We ran SCAN on ZrSiO<sub>4</sub> in F-43m, #216 (remark: doubtful) and found that its hole mass (harmonic mean over directions) is 2.135 m_e. When Ta<sub>2</sub>Ag in Cmmm, #65 (at the lattice parameters of Mo<sub>2</sub>Ag) is calculated with PBEsol, the density of states within about 0.2 eV of the Fermi level is 0.802 states/eV per atom. We ran rSCAN on Al<sub>4</sub>PAs<sub>2</sub>Sb in Pmm2, #25 (under uniaxial strain of +2.4% in the [100] direction) and found that its volume is 24.0 Å³ per atom. When wurtzite InP in P6<sub>3</sub>mc, #186 is calculated with PBE+D3(BJ), the volume is 25.8 Å³ per atom. Experimentally, InP (F-43m) has a volume of 25.03 Å³/atom (diffraction). When quadruple perovskite BiMn<sub>7</sub>O<sub>12</sub> in Cm, #8 is calculated with PBE+U, the net moment is 1.40 μB per atom. When PbTiO<sub>3</sub> in Pm-3m, #221 (at the lattice parameters of PbHfO<sub>3</sub>) is calculated with r2SCAN, the calculated band gap is 2.00 eV. We ran PBE on Ga<sub>4</sub>Sb<sub>3</sub>As in P3m1, #156 and found that its volume is 28.4 Å³ per atom. When Ga<sub>2</sub>TeSe in P3m1, #156 ((0001) in-plane biaxial strain of +1.6%, no out-of-plane cell relaxation) is calculated with PBE+D3(BJ), the lowest optical phonon at the zone centre (negative if imaginary) is 19.57 cm⁻¹. When SnSiO<sub>4</sub> in P2<sub>1</sub>/c, #14 (under an applied pressure of 2.5 GPa) is calculated with LDA, the calculated band gap is 1.97 eV. We ran MACE-MPA-0+D3(BJ) (machine-learned potential) on Ga5P2As2Sb in R3m (remark: without LO-TO splitting) and found that its top optical phonon is 368 cm⁻¹. When Tl2CrMnCl6 in P4/mmm is calculated with PBE, the energy of formation is -1.04 eV per atom. We ran PBEsol on Nb2WVO8 in Cmm2 (-4.5% biaxial strain in the (001) plane, other dimensions held) and found that its density of states within about 0.4 eV of the Fermi level is 0.389 states/eV per atom, its spin polarisation near the Fermi level is 6.68 % and its largest spin moment on one atom is 1.007 μB. We ran PBEsol on Cs<sub>2</sub>Cd<sub>2</sub>Br<sub>3</sub>F<sub>3</sub> in R-3m, #166 and found that its bulk modulus is 41 GPa. When InGaSbAs<sub>3</sub> in P3m1, #156 is calculated with PBE, the energy of formation is -0.02 eV per atom. We ran r2SCAN on TiCrAlC in P-3m1, #164 (+2% (0001) biaxial strain) and found that its density of states within about 0.2 eV of the Fermi level is 0.432 states/eV per atom. We ran PBE on GaAl4As3Sb2 in R3m (remark: doubtful: the gap is so narrow that the bands may be crossed or inverted) and found that its calculated band gap is 0.08 eV.